DFT results

[PW91] Nb2InScS4Se4, 2D form: work function = 5.62 eV
[PBEsol] monoclinic NbTaO5 (space group Pm, no. 6): lowest optical phonon at the zone centre (negative if imaginary) = -164.4 cm⁻¹
[HSE06@PBE] Cd3SeTe2 (space group P3m1), -1% uniaxial strain along [0001]: calculated smallest direct gap = 0.955 eV
[PBE] double perovskite WMgSr2O6 (space group I4/m, no. 87), at 20 GPa (remark: doubtful): hole mass (harmonic mean over directions) = 1.867 m_e
[PBEsol] tetragonal Cu2SiO4 (space group I41/amd, no. 141), +1.5% uniaxial strain along [001], other dimensions held: spin polarisation near the Fermi level = -5.13 %, largest spin moment on one atom = 0.577 μB, energy relative to the unstrained cell = -0.240 meV/atom
[PET-OMat-S (machine-learned potential)] trigonal Pt2EuKAs2 (space group P-3m1, no. 164): bulk modulus = 50 GPa
[LDA] trigonal Ga2SiTe (space group P3m1, no. 156), +1% biaxial strain in the (0001) plane: volume = 25.6 Å³ per atom
[PBEsol] orthorhombic Li3InO2 (space group Cmce, no. 64): density of states within about 0.4 eV of the Fermi level = 0.354 states/eV per atom
[revPBE] monoclinic Ta2YScO8 (space group C2, no. 5): hole mass (harmonic mean over directions) = 2.132 m_e
[PBEsol] tetragonal NbSnPb2O6 (space group P4/mmm, no. 123), at 12 GPa: lattice constant a = 5.638 Å, lattice constant c = 3.982 Å, density = 9.474 g/cm³, mean distance to the nearest neighbour = 2.146 Å, mean distance from the Nb site to its 6 nearest neighbours = 1.977 Å
[PBEsol] RuCo (space group P3m1): lattice constant a = 2.614 Å, lattice constant c = 16.14 Å, density = 11.13 g/cm³, mean distance to the nearest neighbour = 2.497 Å
[PBEsol] Mg6S3Se2Te (space group P3m1) (remark: doubtful: it includes the strain energy of another functional's geometry): formation energy = -1.23 eV per atom
[mBJ] NaLiY2Se4 (space group Cm): calculated band gap = 2.06 eV
[r2SCAN] pyrochlore Ti2La2O7, +1% biaxial strain in the (001) plane: hole mass (harmonic mean over directions) = 0.673 m_e, energy relative to the unstrained cell = 2.361 meV/atom, mean in-plane stress, positive in tension = 3.131 GPa
[PBE] TaNbN2 (space group P-6m2): volume = 10.9 Å³ per atom
[SevenNet-0 (machine-learned potential)] monoclinic CuNiSe2S2 (space group P2/m, no. 10), +4.5% shear strain between [010] and [100]: energy relative to the unstrained cell = 0.514 meV/atom, shear stress = 0.225 GPa
[LDA] monoclinic ordered Ga0.75Al0.25As (space group Pm, no. 6): hole mass (harmonic mean over directions) = 0.133 m_e
[LDA] B2 NiTi (space group Pm-3m, no. 221): density of states within about 0.2 eV of the Fermi level = 1.398 states/eV per atom, mean Fermi velocity = 3.392 10⁵ m/s
[PBE] open-framework Si (Si24) (space group Cmcm), at 8 GPa: lattice constant a = 3.737 Å, lattice constant b = 10.53 Å, lattice constant c = 12.31 Å, density = 2.312 g/cm³, mean distance to the nearest neighbour = 2.285 Å, shortest distance from Si to its first shell of neighbours = 2.279 Å [measured: Si (Cmcm): a = 3.815, b = 10.684, c = 12.628 Å (single crystal, 100 K, single-crystal X-ray diffraction, on the paper's own axes); Si (Si24, Cmcm) at ambient pressure: density = 2.163 g/cm³]
[PBEsol] monoclinic Zn5Mg2O7 (space group Cm, no. 8): hole mass (harmonic mean over directions) = 0.622 m_e
[LDA+SOC] trigonal ZrHf2Se3Te3 (space group P3m1, no. 156), +0.5% biaxial strain in the (0001) plane: density of states within about 0.2 eV of the Fermi level = 0.256 states/eV per atom
[MACE-MPA-0 (machine-learned potential)] β-NaFeO2-type MgSiN2: volume = 10.9 Å³ per atom
[optB88-vdW] LiCuH2 (space group I-42d) (remark: doubtful: it includes the strain energy of another functional's geometry): formation energy = -0.22 eV per atom
[PBEsol] ZrVSe4 (space group Pc), -1.2% biaxial strain in the (001) plane: density of states within about 0.4 eV of the Fermi level = 0.366 states/eV per atom, spin polarisation near the Fermi level = 69.49 %, largest spin moment on one atom = 1.122 μB, energy relative to the unstrained cell = 2.373 meV/atom, mean in-plane stress, positive in tension = -1.488 GPa